NaRbO8I2 (R-3m, No. 166) / PBEsol / density: 3.881 g/cm3 / lattice constant a: 5.963 Å / ⟨dNN⟩ (Rb site, 2-fold coordination): 2.854 Å
lead zirconate (PbZrO3) (Amm2, No. 38), biaxially strained by -1% in the (001) plane / PBE / hole effective mass mh* harmonically averaged over directions: 0.611 m₀ / E_strain: 2.562 meV per atom / mean in-plane stress (negative in compression): -2.553 GPa
Cu3AgCo4 (I4/mmm, No. 139), uniaxial [001] strain of +2.4%, laterally clamped / PBE / average DOS within approximately ±0.2 eV of the Fermi level: 0.985 states/eV per atom / spin polarization near the Fermi level: -70.53 % / largest on-site spin moment: 1.829 μ_B / E_strain: 2.713 meV per atom
perovskite rubidium manganese fluoride / PET-OMat-S (machine-learned potential) / polycrystalline shear modulus in the Voigt-Reuss-Hill approximation: 29.18 GPa / Young's modulus E in the Hill approximation: 75.34 GPa / Hill-averaged Poisson ratio: 0.291 / vL (polycrystal): 4.920 km s⁻¹ / shear sound speed (polycrystalline): 2.671 km s⁻¹ / elastic Debye temperature θD: 351.9 K [experiment: shear modulus = 34 GPa (cubic perovskite), Poisson's ratio = 0.283 (cubic perovskite, 295 K, Hill average of single-crystal elastic constants, ultrasonic pulse), longitudinal speed of sound = 5.109 km/s (perovskite (cubic), 295 K, Hill average from single-crystal constants, ultrasonic pulse), transverse speed of sound = 2.81 km/s (perovskite structure, polycrystal), Debye temperature = 386 K (single crystal, from elastic constants, from single-crystal elastic constants)]
Cu2CoTi (Pmmm, No. 47), +1.5% [100] uniaxial strain / PBEsol / average DOS within approximately ±0.2 eV of the Fermi level: 0.683 states/eV per atom / mean Fermi velocity ⟨vF⟩: 2.932 10⁵ m/s / spin polarization near the Fermi level: -24.15 % / largest on-site spin moment: 0.657 μ_B
LiNa3S4 (P-3m1, No. 164), biaxially strained by -1.2% in the (0001) plane / PET-MAD-S 1.6+D3(BJ) (machine-learned potential) / average volume per atom: 19.5 Å3/atom
nickel monosilicide (NiSi) (Pmmn, No. 59) / PBE / formation energy per atom: -0.46 eV/atom [experiment: NiSi (Pnma): formation enthalpy = -20.6 kcal/mol (298 K)]
stage-1 rubidium graphite, at p = 4 GPa / LAK (remark: doubtful) / average DOS within approximately ±0.4 eV of the Fermi level: 0.164 states/eV per atom
InGaO3 (R32) / GW (G0W0 from PBE) / computed direct band gap: 3.281 eV [experiment: InGaO3 (β-Ga2O3 type, C2/m): band gap = 3.3 eV (approximate)]
anhydrite (calcium sulfate), ε_biax = -4.5% in the (010) plane, all other strains zero / LDA / E_strain: 33.54 meV per atom / mean in-plane stress (negative in compression): -11.12 GPa
Au2PbS3 (Cc) / PBE / ⟨dNN⟩ (Pb site, 4-fold coordination): 2.590 Å
Zn3HgMgTe5 (R3m, No. 160) / PET-MAD-S 1.6 (machine-learned potential) / formation energy per atom: -0.60 eV/atom
LiZn4PBi2 (P4/mmm, No. 123) / WC (remark: doubtful) / average DOS within approximately ±0.2 eV of the Fermi level: 0.183 states/eV per atom
AlNiLa2O6 (P4/mmm, No. 123), at p = 5 GPa / PBE / largest on-site spin moment: 0.336 μ_B
B4P3N (P-43m, No. 215) / HSE06 / computed direct band gap: 1.393 eV
Ba2ZrSnO6 (P4/mmm), -0.5% uniaxial strain along [100] / WC / CBM effective mass: 0.30 m₀